Ta2NbMo5 (space group I4/mmm) by r²SCAN+SOC → volume 16.4 Å³ per atom
Ti2Fe2Rh2ZnAl (space group P-4m2) by PBEsol (remark: without LO-TO splitting) → highest zone-center phonon 364 cm⁻¹
Ba2SrCdTe4 (space group P2/m) by HSE06 → theoretical smallest direct gap 1.571 eV, hole mass (harmonic mean over directions) 0.364 m_e
Nb2W2CN2 (space group Imm2) by SevenNet-0 (machine-learned potential) → shear modulus (Hill average) 79.49 GPa, Young's modulus (Hill average) 219.2 GPa, Poisson's ratio (Hill average) 0.379, longitudinal speed of sound in a polycrystal 5.852 km/s, transverse speed of sound in a polycrystal 2.587 km/s, elastic Debye temperature 381.2 K
CsZn4Sb2As (space group P4/mmm) by MS0 → volume 26.5 Å³ per atom
GeC (space group P63/mmc), -1.2% uniaxial strain parallel to [0001] by r²SCAN+rVV10 → lowest optical phonon at the zone centre (negative if imaginary) 49.84 cm⁻¹
Ga2Al4P3Sb3 (space group P-4m2), (001) biaxial strain, ε_∥ = -3.6%, ε_⊥ = 0 by HSE06 → theoretical smallest direct gap 1.129 eV, hole mass (harmonic mean over directions) 0.229 m_e, energy relative to the unstrained cell 35.16 meV/atom, mean in-plane stress, positive in tension -6.692 GPa
CsGdO2 (space group P63/mmc), +1.5% biaxial strain in the (0001) plane by PBEsol → lattice constant a 3.613 Å, lattice constant c 13.42 Å, density 7.053 g/cm³, mean distance to the nearest neighbour 2.539 Å, shortest distance from Gd to its first shell of neighbours 2.365 Å, longest distance from Gd to its first shell of neighbours 2.365 Å
Al3Ga3Sb4As2 (space group P3m1) by r2SCAN → volume 27.0 Å³ per atom
WGeO4 (space group Pnna) by r2SCAN (remark: doubtful) → hole mass (harmonic mean over directions) 3.503 m_e
BaAlAsPO8 (space group P3m1), sheared by +1.8% between the [1-100] and [0001] axes by PET-OMAD-S (machine-learned potential) → energy relative to the unstrained cell 0.381 meV/atom, shear stress 0.459 GPa
Sr2SiH8 (space group C2/m) by optB88-vdW → electron effective mass 1.22 electron masses
Fe3As2O8 (space group P-1), ε_biax = +2% in the (001) plane by HSE06 → largest spin moment on one atom 3.557 μB, energy relative to the unstrained cell 4.681 meV/atom, mean in-plane stress, positive in tension 2.990 GPa
KNaLiAg3P2 (space group R3m), on the lattice of KNaLiAu3P2 by HSE06 → median energy of the optical transitions 3.519 eV
Al5P2AsSb2 (space group P1) by PET-OMAD-S (machine-learned potential) → longitudinal speed of sound in a polycrystal 5.568 km/s, transverse speed of sound in a polycrystal 3.097 km/s, elastic Debye temperature 355.8 K
C14H18Ag2Cl4N2 (space group C2/m) by HSE06+D3 → theoretical band gap 1.56 eV
Au12Pb3Sb (space group Fmm2) by r2SCAN → density of states within about 0.4 eV of the Fermi level 0.291 states/eV per atom
TiHf2NbO8 (space group Cm) by SevenNet-l3i5 (machine-learned potential) (remark: without LO-TO splitting) → highest zone-center phonon 742 cm⁻¹
Hf4TiS5Se5 (space group P3m1) by r²SCAN+D3(BJ) → formation energy -1.65 eV per atom
KNa2YCl6 (space group R3) by r2SCAN → formation energy -2.35 eV per atom
orthorhombic GeS, sheared by +5.4% between the [100] and [010] axes by r²SCAN+rVV10 (remark: doubtful) → electron effective mass 0.29 electron masses
MnFe5Al4 (space group P4/mmm) by r2SCAN → magnetic moment 1.32 μB per atom
enargite-type Cu3PSe4, +2% uniaxial strain parallel to [100] by SevenNet-l3i5 (machine-learned potential) → volume 21.1 Å³ per atom; vs experiment: unstrained Cu3PSe4 (Pmn21): volume = 20.39 Å³/atom (diffraction)
Na2PtS2 (space group Immm) by HSE06 → longest distance from Pt to its first shell of neighbours 2.348 Å
NiMn2TiO6 (space group R3) by r2SCAN → volume 10.0 Å³ per atom
MgCdSSe (space group R3m), -0.75% uniaxial strain parallel to [0001] by r2SCAN → energy relative to the unstrained cell 0.304 meV/atom, uniaxial stress, positive in tension -0.504 GPa
CaF2 (space group Fm-3m), ε_biax = -1.5% in the (110) plane by HSE06+BSE → binding energy of the lowest direct exciton 1.308 eV, energy of the lowest bright exciton 8.334 eV, refractive index at 589 nm with excitons 1.573; vs experiment: unstrained CaF2 (Fm-3m): exciton binding energy = 1 eV (single crystal, from exciton peak to conduction band bottom, spectra accuracy about 0.6 eV, X-ray emission/quantum yield spectra), refractive index = 1.43 (mean index)
HfTiMo2O10 (space group P-1), +1.6% uniaxial strain parallel to [001] by r2SCAN → electron effective mass 1.15 electron masses
PtBr3 (space group P321) by PBEsol → density of states within about 0.4 eV of the Fermi level 0.537 states/eV per atom
PbAs (space group C2/m), -4.5% uniaxial strain parallel to [001] by optB88-vdW → density of states within about 0.4 eV of the Fermi level 0.207 states/eV per atom
NbSe2 (space group I41/a) by PBEsol (remark: without LO-TO splitting) → highest zone-center phonon 315 cm⁻¹
SrAg4Sb4 (space group I4/m) by HSEsol → theoretical band gap 0.00 eV